In experiments on ZnTe (P63mc), the band gap is 2.3 eV (nanostructure, micro-photoluminescence of single nanowires at room temperature). In experiments on unstrained ZnTe (F-43m), the hole mass is 0.6 m_e (300 K). wurtzite ZnTe [P63mc] (+2% uniaxial strain along [11-20]) was studied in HSE06, where its calculated minimum direct band gap equals 2.092 eV, its hole eff. mass (directional harmonic avg.) equals 0.306 m_0, its strain energy equals 1.836 meV per atom and its uniaxial stress (+ tensile, − compressive) equals 1.242 GPa. ordered Ga₂SiTe₀.₅Se₀.₅ [I4̄, no. 82] (P = 1 GPa) was studied in HSE06, where its calculated minimum direct band gap equals 1.463 eV. Within HSE06, ordered In₀.₂₅Ga₀.₇₅As₀.₂₅Sb₀.₇₅ [Amm2, no. 38] is found to have a calculated minimum direct band gap of 0.527 eV and a median energy of optical excitations of 3.720 eV. ordered Ba₀.₅Sr₀.₅Ca₂P₂ [C2/m, no. 12] was studied in GW (G₀W₀@PBEsol), where its calculated minimum direct band gap equals 2.558 eV. In experiments on unstrained Cu2CdSnSe4 (tetragonal, I-42m), the band gap is 0.96 eV. Within HSE06, stannite Cu2CdSnSe4 [I-42m] (-2% uniaxial strain along [100]) is found to have a calculated minimum direct band gap of 0.613 eV. ordered GaP₀.₈₇₅Sb₀.₁₂₅ [I4̄2m, no. 121] (fixed Ga₈As₇Sb cell) was studied in PBEsol, where its calculated minimum direct band gap equals 0.544 eV. ordered Ba₀.₂₅Ca₀.₇₅O [Cmmm, no. 65] (P = 6 GPa) was studied in HSE12s, where its calculated minimum direct band gap equals 4.482 eV. Within HSE06, MnAlSi [Pnma] is found to have a calculated minimum direct band gap of 2.278 eV. As measured, GaSe (P63mc) has a band gap of 3.0 eV (film, 2 layers, 77 K, scanning tunnelling spectroscopy). Within SOGGA11, delta-gallium selenide (ε_[11̄00] = -1.2%, uniaxial) is found to have a calculated minimum direct band gap of 1.772 eV. HfPtSe₆Zr [Cm, no. 8] was studied in SCAN+rVV10, where its calculated minimum direct band gap equals 0.919 eV. CO2 [P42/mnm] was studied in HSE06+D3, where its calculated minimum direct band gap equals 8.736 eV and its ΔE (vs. Pnma phase) equals -4.53 meV per atom. In the lab, unstrained LaN2OTa (alloy, Imma) shows a band gap of 2.0 eV (optical measurement). Within HSE03, LaN₂OTa [Fmmm, no. 69] (ε_[100] = +3%, uniaxial) is found to have a calculated minimum direct band gap of 1.407 eV. Within v2-sregTM, PtSnSe3 [C2/m] (on the lattice of PdSnSe3) is found to have a calculated minimum direct band gap of 1.006 eV. C13H17F2N5O2Pt [P-1] was studied in BEEF-vdW, where its calculated minimum direct band gap equals 1.368 eV. C₈H₈O₂S₂ [P1̄, no. 2] was studied in r2SCANh, where its calculated minimum direct band gap equals 2.057 eV. In2GaAlN4 [Imm2] (+2% biaxial strain in the (001) plane) was studied in HSE06, where its calculated minimum direct band gap equals 1.725 eV, its strain energy equals 5.978 meV per atom and its half-trace of the in-plane stress tensor (compression negative) equals 3.593 GPa. Within r²SCAN, In₃La₂S₆Y [C2/m, no. 12] is found to have a calculated minimum direct band gap of 1.833 eV. Bi₄SiTe₇ [P3̄m1, no. 164] (+1.5% equibiaxial strain in (0001), other strain components zero) was studied in HSE06, where its calculated minimum direct band gap equals 0.930 eV. CaO₃Pd [P6₃/mmc, no. 194] was studied in DD-r2SCANH, where its calculated minimum direct band gap equals 3.715 eV. strontium aluminum tantalate [P4/mmm, no. 123] (P4/mmm (form 1) before relaxation) was studied in RS-DDH, where its calculated minimum direct band gap equals 4.976 eV. Within PBEsol, Au₂Se₄SiZn [Pmn2₁, no. 31] (ε_[001] = -1%, uniaxial) is found to have a calculated minimum direct band gap of 0.807 eV. BeGeNa₂Sb₂ [P3m1, no. 156] was studied in r2SCAN0, where its calculated minimum direct band gap equals 2.143 eV and its median energy of optical excitations equals 4.252 eV. Within HSE06, InO₃P [Pnma, no. 62] is found to have a calculated minimum direct band gap of 3.197 eV. C₂HCl₅ [Pnma, no. 62] (P = 1 GPa) was studied in HSE06+D3, where its calculated minimum direct band gap equals 6.251 eV. Within CAM-B3LYP, Ge₂O₄Pt [P2₁/c, no. 14] is found to have a calculated minimum direct band gap of 4.745 eV and a median energy of optical excitations of 10.55 eV. In experiments on unstrained ZnSiP2 (I-42d), the smallest direct gap is 2.96 eV (298 K) and the hole mass is 0.4 m_e. chalcopyrite zinc silicon phosphide [I4̄2d, no. 122] (ε_biax = +0.8% in the (001) plane) was studied in HSE06, where its calculated minimum direct band gap equals 1.916 eV, its hole eff. mass (directional harmonic avg.) equals 0.292 m_0, its strain energy equals 1.081 meV per atom and its half-trace of the in-plane stress tensor (compression negative) equals 1.123 GPa. Within GW (G₀W₀@r2SCAN), PbSnS2 [Amm2] (remark: doubtful: the k-points may have missed a band edge, or a crossing of bands) is found to have a calculated minimum direct band gap of 1.545 eV. CaGe₂O₈Pb₃ [C2, no. 5] (ε_[010] = -1%, uniaxial) was studied in LDA, where its calculated minimum direct band gap equals 2.970 eV. HfZrSi2C4 [P3m1] (+1.5% biaxial strain in the (0001) plane) was studied in HSE06, where its calculated minimum direct band gap equals 1.641 eV and its median energy of optical excitations equals 5.024 eV. Within CAM-B3LYP, C₂₀H₁₄N₄ [P1̄, no. 2] (P = 6 GPa) is found to have a calculated minimum direct band gap of 5.209 eV. Within HSE06, ordered InTe₀.₅Se₀.₅ [Fmmm, no. 69] (ε_biax = -0.75% in the (010) plane) is found to have a calculated minimum direct band gap of 0.303 eV, a strain energy of 0.633 meV per atom and a half-trace of the in-plane stress tensor (compression negative) of -0.412 GPa. Al₃As₂B₄P₅ [Imm2, no. 44] was studied in HSE06, where its calculated minimum direct band gap equals 0.562 eV.